How well do first-principles methods describe C8H8Cl2CoN4 (I4122)?

Volume. Calculations give 11.38 Å³/atom with r2SCAN+rVV10. Experiment gives 11.93 Å³/atom (293 K, diffraction).